Simulation summary

Compound, Symmetry, System, Functional, Remark, Debye temperature from elastic wave velocities [K], measured
technetium mononitride, P63/mmc, -, DFT-PBE, -, 640.5, -
SnSF2, P4/mmm, -, DFT-PBEsol, -, 355.7, -
Al3PAsSb, P3m1, -, DFT-PBEsol, -, 370.4, -
VTaC2, P4/mmm, -, DFT-r2SCAN, -, 711.0, -
bct tin, I4/mmm, -, DFT (LDA), -, 117.7, "Sn (white, I41/amd): Debye temperature 195 K"
Ga3As2Sb, Pm, -, DFT-PBE, doubtful, 288.4, -
Ge3C, P3m1, -, GFN1-xTB (tight binding), -, 310.6, -
LaYAl2O6, Imm2, -, DFT-r2SCAN, -, 684.7, -
hcp silver, P63/mmc, -, EAM (force field), -, 241.1, Ag (Fm-3m): Debye temperature 214 K (from elastic constants)
MgPbSSe, R3m, -, DFT-PBE, -, 257.6, -
fcc nickel, -, -, DFT-PBEsol, -, 512.5, "Debye temperature 450 K (face-centered cubic, calorimetric, low-temperature specific heat)"
ScAlP2, P4/mmm, -, DFT-PBEsol, -, 538.9, -
AgRu3, Pm-3m, -, DFT-PBEsol, -, 434.4, -
Mg3SSe2, P3m1, -, DFT-PBE, -, 280.1, -
ordered ZnS0.6Se0.4, I-4m2, -, DFT-PBEsol, -, 317.4, -
NbTaC2, P4/mmm, on the lattice of ZrTaC2, DFT-PBEsol, -, 613.1, -
Si2CSn, Pmm2, -, PET-OMAD-S (machine-learned potential), -, 328.0, -
chalcopyrite zinc germanium phosphide, -, -, DFT-r2SCAN, -, 443.4, "Debye temperature 428 K (tetragonal, single crystal)"
ordered AlP0.25As0.75, Pmm2, -, GFN1-xTB (tight binding), -, 352.8, -
tantalum nitride, P63mc, -, DFT-PBE, -, 340.0, -
VMn2Sn, Fm-3m, -, DFT-PBEsol, doubtful, 459.7, -
IrRhAl2, P4/mmm, -, DFT-PBEsol, -, 432.9, -
MoCo2Al, P4/mmm, -, DFT-PBE, -, 571.5, -
In6AlAs5Sb2, Cm, -, PET-OMat-S (machine-learned potential), -, 229.6, -